{"formula": "YMn₂C₂", "sg": "P-3m1, #164", "xc": "DFT-r2SCAN", "crystallographic density Dx [g cm⁻³]": 5.88, "decomposition energy ΔEd (compound minus competing phases) [meV atom⁻¹]": 56, "atomisation energy per atom [eV atom⁻¹]": 5.41, "Fermi-level density of states [per eV per atom]": 0.36}
{"formula": "SrNi₄O₈", "sg": "R-3m, #166", "xc": "r²SCAN+U", "Li insertion capacity [mAh/g]": 115}
{"formula": "NdNi₄Cu", "sg": "Cmmm, #65", "xc": "DFT-r2SCAN", "remark": "4f moments left out; the magnetic order is undecided", "magnetic moment per atom [μB/atom]": 0.13}
{"formula": "Hf₁₂Sn₃OsO₃₂", "sg": "C2, #5", "xc": "DFT-r2SCAN", "remark": "the magnetic order is undecided", "largest site-resolved magnetic moment [Bohr magnetons]": 0.99, "μ0M [T]": 0.04, "energy change from FM to the most stable non-FM ordering [meV per magnetic atom]": 0.0}
{"formula": "C54-titanium disilicide", "xc": "DFT-r2SCAN", "shear modulus [GPa]": 122, "elastic modulus (E) [GPa]": 288, "measured": "shear modulus 116.9 GPa (single crystal, Hill average of Nakamura's measured elastic constants), Young's modulus 258.9 GPa (293 K)"}
{"formula": "Ba₂Au₇Ga₁₂", "sg": "P-3, #147", "xc": "DFT-r2SCAN", "crystallographic density Dx [g cm⁻³]": 9.80, "decomposition energy ΔEd (compound minus competing phases) [meV atom⁻¹]": 37, "atomisation energy per atom [eV atom⁻¹]": 3.32, "Fermi-level density of states [per eV per atom]": 0.37}
{"formula": "BaV3O8", "sg": "P21/m", "case": "(001) surface, on: anion", "xc": "r²SCAN+U", "H adsorption energy at an anion site [eV]": -0.59}
{"formula": "Sr₂ZnReO₆", "sg": "I4/m, #87", "xc": "DFT-r2SCAN", "heat of formation [eV atom⁻¹]": -2.40}